Computed values

compound & space group & case & theory & volume [Å³/atom] & expt. \\
\hline
In3P2As & No. 44 & - & PW91 & 27.9 & - \\
Ruddlesden–Popper Zr2Ba3O7 & - & - & PBEsol & 15.9 & - \\
SnZnO2 & No. 6 & - & PBEsol & 14.9 & - \\
CuNiCo & No. 107 & -2% biaxial strain in the (100) plane & PBEsol & 10.4 & - \\
ordered AlP0.5As0.5 & No. 160 & - & r²SCAN & 21.7 & - \\
TiTaO4 & P-4m2 & - & CHGNet 0.3.0 (machine-learned potential) & 10.7 & - \\
Ni6Pd5Mn & No. 123 & - & MACE-MPA-0 (machine-learned potential) & 13.1 & - \\
ordered Ta0.5Nb0.5STe & No. 187 & -3% biaxial strain in the (0001) plane & PBE+D3(BJ) & 20.5 & - \\
Ni2CoWSi8 & No. 10 & - & PBE & 14.1 & - \\
Zn3TeO6 & No. 146 & -2.4% biaxial strain in the (0001) plane & SevenNet-l3i5 (machine-learned potential) & 10.9 & unstrained Zn3TeO6 (C2/c): volume = 11.32 Å³/atom (293 K, diffraction) \\
ordered Hf0.5Zr0.5S2 & No. 164 & +3% biaxial strain in the (0001) plane & r2SCAN+rVV10 & 23.5 & - \\
Bi2Sn6AuPd & No. 3 & -1.2% biaxial strain in the (100) plane & PET-MAD-S 1.6 (machine-learned potential) & 25.9 & - \\